Calculated properties

Compound, Symmetry, Functional, Result, expt.
Sr5Fe5O14, Pmmm, r²SCAN+U, DOS(E_F) 0.072 per eV per atom, -
monoclinic SrPbGeS4, "P2_1/m, no. 11", r²SCAN + spin-orbit coupling, valence-band spin splitting 0.00 meV; spin-splitting coefficient α_VB 0.00 eV Å; spin splitting of the conduction band 0.00 meV; k-linear conduction-band spin-splitting coefficient 0.00 eV Å, -
triclinic C13H15AlN2, "P-1, no. 2", r²SCAN+rVV10, electron effective mass along a direction 15° from [001] 2.5 m_e; electron effective mass m_e* (2° off the b-axis) 12 m_e; m_n* at 2° to the bc-plane normal 15 m_e, -
PuPtIn, P-62m, r²SCAN, mean atoms-in-molecules (AIM) charge on Pu 1.37 e; mean atoms-in-molecules (AIM) charge on Pt -1.57 e; mean atoms-in-molecules (AIM) charge on In 0.20 e, -
tetragonal HfVCu2Ge4, "P4mm, no. 99", r²SCAN, calculated energy gap including spin-orbit interaction 0.00 eV, -
orthorhombic ZrNbO4F, "P222_1, no. 17", r²SCAN, G 68.1 GPa; Young's modulus E 178 GPa; negative ratio of transverse to axial strain 0.31; density 4.75 g/cc; hydrostatic bulk modulus 149 GPa; universal anisotropy index A^U 1.3, -
tetragonal Ti3Si, "I4/mmm, no. 139", r²SCAN, reflectance at 450 nm 55 %; reflectance at 550 nm 54 %; reflectance at 633 nm 53 %; reflectance at 650 nm 54 %, -
cubic Li4(BH4)(NH2)3, "I2_13, no. 199", r²SCAN, splitting of the top two valence bands 0.00 eV, -
orthorhombic TmCoSn, "Pnma, no. 62", r²SCAN, 5d orbital population per Tm atom (occupied states) 2.2; band center ε_5d − E_F of occupied Tm states -2.32 eV; 3d orbital population per Co atom (occupied states) 7.8; band center ε_3d − E_F of occupied Co states -2.11 eV; 5s orbital population per Sn atom (occupied states) 1.3; band center ε_5s − E_F of occupied Sn states -8.04 eV, -
NaGe3P3, Pmc21, r²SCAN, splitting of the top two valence bands 0.00 eV, -
monoclinic Li2MnUCl8, "P2/m, no. 10", HSE, maximum absolute site-projected moment within Mn spheres 4.45 Bohr magnetons; maximum absolute site-projected moment within U spheres 1.84 Bohr magnetons, -
cubic Li2ZnGe, "F-43m, no. 216", r²SCAN, atomic volume 14.2 Å³/atom, volume 14.28 Å³/atom (diffraction)
orthorhombic CaBiGaO4, "Cmcm, no. 63", r²SCAN + spin-orbit coupling, valence-band spin splitting 0.00 meV; spin-splitting coefficient α_VB 0.00 eV Å; spin splitting of the conduction band 0.00 meV; k-linear conduction-band spin-splitting coefficient 0.00 eV Å, -
MnGa2I2Br6, C2/m, HSE, calculated smallest valence-to-conduction band separation at the same k-point 3.65 eV; calculated energy gap including spin-orbit interaction 3.52 eV, -
hexagonal Dy2Co12P7, "P-6, no. 174", r²SCAN, DOS(E_F) 0.32 per eV per atom, -
monoclinic Ba3Mg4Ag2, "C2/m, no. 12", r²SCAN, width of the photon-energy range with hyperbolic dispersion 0.00 eV; ⟨ε_2^inter⟩ (800–2500 nm) 32, -